With PET-OMAD-S (machine-learned potential), we obtain for BaSn3Te4 in Pm-3m, no. 221 a cell volume per atom of 34 Å^3/atom.

With GGA-PBEsol, we obtain for Be2ZnSe3 in Cc, no. 9 (+3.6% (001) biaxial strain, out-of-plane dimension fixed) a strain energy of 25.72 meV per atom and a mean in-plane normal stress in the tension-positive convention of 5.697 GPa.

With r²SCAN, we obtain for In2Ge2S7 in Fd-3m, no. 227 an enthalpy of formation of -0.2 eV per atom.

Calculations on GaAl4N5 in I4/m (+1% uniaxial strain along [001]) with PET-OMAD-S (machine-learned potential) yield a κ_l,avg (300 K) of 23.13 W/m-K, a phonon thermal conductivity κ_ph in the plane normal to c at 300 K of 22.31 W/m-K, a lattice contribution to the c-axis thermal conductivity at 300 K of 24.78 W/m-K and an average lattice thermal conductivity of the isotopically pure crystal at 300 K of 23.28 W/m-K.

With SOGGA, we obtain for ordered Cd0.25Zn0.75S0.75Se0.25 in R3m, no. 160 a cell volume per atom of 21 Å^3/atom.

Calculations on Ga2Si2O7 in Fd-3m, no. 227 with GGA-PBEsol yield a modulus of rigidity (Hill average) of 69.29 GPa, an aggregate Young's modulus Y (VRH) of 190.8 GPa, a second-order elastic constant C11 of 519.1 GPa, a second-order elastic constant C12 of 129.0 GPa and a second-order elastic constant C44 of 28.58 GPa.

With rev-vdW-DF2, we obtain for GeH3Cl in Cmc21 (at 3 GPa) (remark: without LO-TO splitting) a highest optical phonon frequency at Γ of 2160 cm-1.

With PBEsol+SOC, we obtain for VMoSSe3 in P3m1, no. 156 (in the unit cell of NbMoSSe3) a net magnetization of 0.1 Bohr magnetons per atom.

Experiment gives In (I4/mmm) a volume of 25.49 Å³/atom (diffraction). Calculations on In in Im-3m with GGA-PBEsol yield a cell volume per atom of 26 Å^3/atom.

With MS-PBEl, we obtain for ordered In0.2Ga0.4Al0.4P in Imm2, no. 44 a cell volume per atom of 22 Å^3/atom.

Calculations on CaZrN2 in R-3m, no. 166 (+1% equibiaxial strain in (0001)) with r²SCAN yield a cell volume per atom of 14 Å^3/atom.

With rVV10, we obtain for Ti4AuSnC2 in P-6m2 an enthalpy of formation of -0.7 eV per atom.

With HSE, we obtain for ordered MgSn0.75Ge0.25N2 in P1, no. 1 (remark: doubtful: it includes the strain energy of another functional's geometry) a formation energy referenced to the Pna21 phases of MgGeN2 and MgSnN2 of 9.485 meV per atom.

Calculations on CaMgAu2Ga in I-4m2, no. 119 with MACE-MPA-0 (machine-learned potential) yield a modulus of rigidity (Hill average) of 11.84 GPa, an aggregate Young's modulus Y (VRH) of 33.23 GPa, a second-order elastic constant C11 of 59.01 GPa, a second-order elastic constant C12 of 55.62 GPa, a second-order elastic constant C13 of 49.98 GPa and a second-order elastic constant C33 of 96.69 GPa.

With PET-MAD-S 1.6 (machine-learned potential), we obtain for MgZnO2 in P63mc (at 3 GPa) a κ_l,avg (300 K) of 38.60 W/m-K, a phonon thermal conductivity κ_ph in the plane normal to c at 300 K of 45.51 W/m-K, a lattice contribution to the c-axis thermal conductivity at 300 K of 24.77 W/m-K and an average lattice thermal conductivity of the isotopically pure crystal at 300 K of 42.51 W/m-K.

Calculations on SrGaScS4 in P4/nbm, no. 125 with r²SCAN yield a crystal density of 3.145 g cm⁻³, an average nearest-neighbor distance ⟨d_NN⟩ of 2.469 angstrom, a lattice parameter a of 7.580 angstrom, a cell length c of 6.075 angstrom and an avg. NN distance at the Sc site (4 neighbors) of 2.406 angstrom.